Calculated properties

crystal	space group	case	method	remark	result	lab value
tetragonal VPt₅	P4/mmm	-	r2SCAN	-	calculated energy gap 0.00 eV	-
trigonal CdPbSSe	P3m1	-	HSE06	-	electron effective mass 0.74 m₀	-
tetragonal Ti₃Au	P4/mmm	-	PBEsol	-	elastic stiffness constant C13 128.4 GPa; elastic stiffness constant C33 154.7 GPa; elastic stiffness constant C44 91.99 GPa; polycrystalline Poisson's ratio ν (Hill average) 0.341; polycrystalline longitudinal sound velocity 4.841 km/s; transverse sound velocity vt of the polycrystalline aggregate 2.377 km/s	-
triclinic CuSeO₃	P-1	at 8 GPa	SCAN+rVV10	not the ground state	net magnetization 0.20 μB per atom	CuSeO3 (Pnma) at ambient pressure: saturation moment per atom 0.14 μB (powder, magnetometry)
rhombohedral Zr₂V₃Mn	R-3m	-	r²SCAN+rVV10	-	calculated energy gap 0.00 eV	-
trigonal SiGe₄C	P3m1	+0.75% strain applied along the [1-100] axis	HSE06	-	density of electronic states g(E) within roughly 0.2 eV on either side of the Fermi level 0.057 states/eV per atom; E(ε) − E(0) 0.456 meV atom⁻¹; uniaxial stress σ (positive in tension) 1.067 GPa	-
trigonal Ta₂Ti₃VC₃	P3m1	-	PBEsol	-	heat of formation -0.61 eV/atom	-
LuSbO3	R3m	-	rVV10	-	heat of formation -2.56 eV/atom	-